Crystal, Symmetry, System, Functional, Remark, Result, lab value
zeta-Nb₄C₃, -, -, PET-OMAD-S (machine-learned potential), -, formation energy from the elements -0.59 eV/atom, -
NiAl, P4/mmm, "Co substituting for Ni, under -1% of biaxial strain in the (001) plane, 1 in 16", DFT-PBE, -, cell parameter a 2.864 Å; unit-cell edge length c 2.928 Å; average bond length at the dopant site (8 nearest neighbors) 2.491 Å; ΔV_atom/V_atom -0.205 %, -
ordered GaTe₀.₅Se₀.₅, -, freestanding sheet, DFT-PBE, doubtful, valence band maximum below the vacuum level 5.19 eV, -
MoTi₃Zr₂N₆, "Cm, no. 8", -, DFT-PBEsol, -, Zr–neighbour distance averaged over the 6 closest atoms 2.219 Å, -
NaInO2, R-3m, -, DFT-PBEsol, -, calculated VBM–CBM gap 1.99 eV, band gap 3.9 eV (powder)
ZrHfCN, "R3m, no. 160", -, DFT-r2SCAN, -, average volume per atom 12.3 Å^3/atom, -
STO, "P4/mmm, no. 123", "vanadium at the titanium position, 16.7% V-doped, under +1.5% (001) epitaxial strain", DFT-PBEsol, -, calculated largest E_g near the Fermi energy 1.274 eV; calculated energy of the lowest unoccupied state relative to the highest occupied state 0.000 eV, "undoped SrTiO3 (perovskite, Pm-3m): band gap 3.27 eV"
Ni₂CoSi₆ (101̄0), "P3̄m1, no. 164", film thickness 13.2 Å, PET-OMat-S (machine-learned potential), -, γ_surf 1.47 J m-2, -
ZnMg₂O₃ (010), "C2/m, no. 12", film thickness 13.6 Å, HSE06@PBE, -, calculated VBM–CBM gap 3.22 eV, -
SnGeBi₄Te₈, "Cm, no. 8", -, SevenNet-l3i5+D3(BJ) (machine-learned potential), -, bulk elastic modulus 45 GPa, -
fluorite-type nickel disilicide (111), -, film thickness 15.7 Å, DFT-PBEsol, -, electronic density of states near the Fermi level (within about 0.2 eV) 0.328 states/eV per atom, -
AlInPAs, "Pm, no. 6", "tin at the arsenic position (site 2 of 3), 1 of 6 replaced", PET-OMat-S (machine-learned potential), -, energy of substitution 1.79 eV, -
Al₃BN₄, -, freestanding sheet, revPBE, -, calculated VBM–CBM gap 3.13 eV, -
antimony sulfoiodide, "Pnma, no. 62", "chlorine at the sulfur position, 1 of 8 replaced", MACE-MPA-0+D3(BJ) (machine-learned potential), -, energy of substitution -0.36 eV, -
defect chalcopyrite cadmium gallium telluride, -, "neutral cadmium vacancy, 35-atom supercell, elemental reference states", DFT-r2SCAN, doubtful: it includes the strain energy of another functional's geometry, defect formation energy 2.69 eV, -
SnZrTe₄, "P3̄m1, no. 164", "bismuth at the tin position, 1 of 4 replaced", r²SCAN+D3(BJ), -, energy of substitution 0.45 eV, -